First-principles data

formula	symmetry	case	measured	method	remark	result
Ca3BN3	P4/mmm	+0.75% uniaxial strain along [100]	-	HSE06@PBE	-	theoretical electronic band gap 1.58 eV
Cu2AuAl	Fm-3m	at 5 GPa	-	DFT-PBEsol	-	softest optical mode frequency at q = 0 (negative if unstable) 168.1 cm-1
MnPS3	C2/m, no. 12	-0.75% uniaxial deformation along [010]	-	DFT (LDA)	doubtful	hole eff. mass (directional harmonic avg.) 1.044 m_0
ReSnS4	P-6m2, no. 187	-	-	DFT-PBE	doubtful: it includes the strain energy of another functional's geometry	formation energy per atom -0.08 eV atom⁻¹
TaMo3S6Se2	P3m1, no. 156	(0001)-plane biaxial strain: -4.5%	-	PBE+D3(BJ)	-	lattice parameter a 3.075 Å; unit-cell parameter c 24.74 Å; mass density 6.713 g/cm^3; average nearest-neighbour interatomic distance 2.410 Å; shortest Mo–neighbor distance in the first coordination shell 2.373 Å; maximum first-shell bond length around molybdenum 2.505 Å
Cd3B2Pb3C2	P-6m2, no. 187	at 16 GPa	-	SCAN	-	D(E) averaged from about 0.2 eV below to about 0.2 eV above E_F 0.297 states/eV per atom
Cu3TeS3Cl	R3m, no. 160	-	-	HSEsol	-	theoretical electronic band gap 1.67 eV
ordered Ba0.5Sr0.5ZrTe3	P-6m2, no. 187	-	-	PET-OMat-S (machine-learned potential)	-	formation energy per atom -1.10 eV atom⁻¹
SnSi6C7	R3m, no. 160	-1.5% uniaxial deformation along [1-100]	-	DFT-PBEsol	-	theoretical electronic band gap 0.42 eV
Hg5MgO6	Cm, no. 8	-	-	DFT-PBE	-	mass density 8.940 g/cm^3; average nearest-neighbour interatomic distance 2.187 Å; lattice parameter a 13.56 Å; lattice parameter b 3.625 Å; unit-cell parameter c 8.739 Å; cell angle beta (conventional cell) 103.7 °
cubic SrTiO3	Pm-3m	-	-	DFT (LDA)	doubtful	hole eff. mass (directional harmonic avg.) 1.125 m_0
MnS2	Fd-3m, no. 227	+1.5% strain along the [111] axis, no transverse cell relaxation	unstrained MnS2 (Pa-3): ordered moment 5 μB (for Mn, 4.2 K)	DFT-PBE	-	D(E) averaged from about 0.4 eV below to about 0.4 eV above E_F 0.336 states/eV per atom; spin polarization around the Fermi energy -13.47 %; largest on-site spin moment 2.800 Bohr magnetons
Pt2Mn5Re	Amm2, no. 38	-2.4% uniaxial deformation along [001]	-	DFT-PBEsol	-	maximum first-shell bond length around platinum 2.658 Å; average transverse strain 0.647 %
BaPbSn2O6	P4/mmm	-	-	DFT-PBEsol	doubtful	hole eff. mass (directional harmonic avg.) 1.461 m_0
ordered Sr0.5Ca0.5HfO3	P4/mmm, no. 123	at 6 GPa	-	DFT-PBE	-	volumetric change -3.321 %
TaP	I41md, no. 109	+1.12% shear, axes [100] and [001]	-	DFT-PBEsol	-	E(ε) − E(0) 0.690 meV/atom; τ 1.265 GPa
Cd5PbS2Se4	Cm, no. 8	-1.5% uniaxial deformation along [010]	-	DFT-r2SCAN	-	electron band mass 0.22 m_0
Pb2Ca	P63/mmc, no. 194	-	-	r²SCAN+SOC	-	atomic volume 32.1 Å^3/atom
YCo5	P6/mmm	-1.5% biaxial strain in the (0001) plane	unstrained YCo5 (CaCu5 type, P6/mmm): a = 4.947, c = 3.976 Å (powder, 293 K, graphical interpolation, not corrected for refraction, X-ray diffraction), density 7.618 g/cm³ (X-ray density)	DFT-PBEsol	-	lattice parameter a 4.754 Å; unit-cell parameter c 3.940 Å; mass density 8.258 g/cm^3; average nearest-neighbour interatomic distance 2.446 Å; shortest Y–neighbor distance in the first coordination shell 2.745 Å; maximum first-shell bond length around yttrium 3.087 Å
ZnTe	F-43m, no. 216	-3% biaxial strain parallel to (110), zero out-of-plane strain	unstrained ZnTe (F-43m): band gap 2.26 eV (bulk)	GW (G₀W₀@PBE)	-	theoretical electronic band gap 2.20 eV
CuTi	R-3m, no. 166	-	-	EAM (force field)	doubtful: it relaxed to a cell whose proportions differ from the given one's by over 8%; without LO-TO splitting	highest phonon wavenumber at q = 0 (without LO–TO splitting) 284 cm-1
ordered CdS0.25Se0.75	Cm, no. 8	+3% strain along the [010] axis, no transverse cell relaxation	-	DFT-PBEsol	-	average nearest-neighbour interatomic distance 2.600 Å; shortest Cd–neighbor distance in the first coordination shell 2.556 Å; maximum first-shell bond length around cadmium 2.658 Å
zinc-blende ZnS	-	-1% uniaxial deformation along [110]	unstrained ZnS (F-43m): volume 19.78 Å³/atom (diffraction)	WC	-	atomic volume 19.5 Å^3/atom
TiMnGa2	Cmmm	-	-	DFT-PBEsol	-	D(E) averaged from about 0.2 eV below to about 0.2 eV above E_F 0.652 states/eV per atom; spin polarization around the Fermi energy 4.18 %; largest on-site spin moment 2.496 Bohr magnetons